HISS+SOC run on monoclinic Hf4S5Te3 [Pm], +1.6% uniaxial strain along [100] (remark: doubtful) finished: calculated VBM–CBM gap = 0.5 eV
GGA-PBEsol run on Sn3Si2 [Imm2] finished: lowest zone-center optical phonon frequency (negative if imaginary) = 35.14 cm-1
LDA run on Sr2IrRuFe2Ge4 [C222] (remark: doubtful: it includes the strain energy of another functional's geometry) finished: enthalpy of formation = -0.5 eV atom⁻¹
GGA-PBEsol run on AuGeAs2 [C2/m], +1.5% biaxial strain in the (010) plane, other dimensions held finished: electronic DOS in a window of about ±0.2 eV centered on the Fermi energy = 0.351 states/eV per atom, ⟨vF⟩ = 8.790 10⁵ m/s, total energy per atom referenced to zero strain = 5.235 meV/atom, mean in-plane stress σ∥ (positive = tensile) = 2.701 GPa
HSE run on cubic barium aluminum tantalate (Ba2AlTaO6) [Fm-3m] finished: electron effective mass m* = 0.84 mₑ
GGA-PBEsol run on orthorhombic MgSn5 [Cmmm] finished: bulk modulus K = 53 GPa
PET-OMAD-S (machine-learned potential) run on rhombohedral I6In2KY [R3] finished: enthalpy of formation = -1.2 eV atom⁻¹
GGA-PBEsol run on HfCu2Zn [P4/mmm] finished: electronic DOS in a window of about ±0.2 eV centered on the Fermi energy = 0.830 states/eV per atom, GH = 41.99 GPa, Young's modulus E in the Hill approximation = 113.9 GPa, C11 = 174.1 GPa, C12 = 100.6 GPa, C13 = 122.9 GPa
GGA-PBEsol run on tetragonal BeHgS2 [P-4m2] finished: maximum zone-centre phonon frequency ω_max of the modelled cell = 530.6 cm-1
TASK run on monoclinic Be2Se3Zn [Cc], +3.6% biaxial strain in the (001) plane, other dimensions held finished: calculated VBM–CBM gap = 4.0 eV
TPSS run on zinc-blende indium monobismuthide finished: average volume per atom = 39 Å^3/atom; vs measured: InBi (P4/nmm): volume 29.88 Å³/atom (diffraction)
HSE run on trigonal CsCu3SSe [P3m1] finished: calculated Eg (direct) = 3.054 eV, directionally averaged hole effective mass (harmonic mean) = 0.781 mₑ, GH = 6.77 GPa, Young's modulus E in the Hill approximation = 17.39 GPa, C11 = 24.81 GPa, C12 = 8.33 GPa
LDA run on BiSbOS2 [P4/nmm], +3% biaxial strain in the (001) plane finished: total energy per atom referenced to zero strain = 21.49 meV/atom, mean in-plane stress σ∥ (positive = tensile) = 5.519 GPa
SOGGA run on trigonal K3MoNaO8W [P3m1], +0.5% uniaxial strain along [11-20] finished: total energy per atom referenced to zero strain = 0.010 meV/atom, uniaxial stress σ (positive in tension) = 0.223 GPa
optB86b-vdW run on tetragonal AlGe2Sb [I-42d] finished: average volume per atom = 27 Å^3/atom
RPA@r2SCAN run on tetragonal MoRu2W [P4/mmm] (remark: doubtful: it includes the strain energy of another functional's geometry) finished: enthalpy of formation = 0.1 eV atom⁻¹